How well do first-principles methods describe NaCaVO4 (Cmcm)?

Static dielectric constant: calculated: PBEsol 13.2; r2SCAN 12.9 | expt.: 9.9 (polycrystal, 94.6% dense, Hakki-Coleman resonator)
Volume: calculated: PBEsol 13.74 Å³/atom; r2SCAN+rVV10 13.67 Å³/atom; r2SCAN 13.84 Å³/atom; PBE+U 14.45 Å³/atom | expt.: 13.80 Å³/atom (diffraction)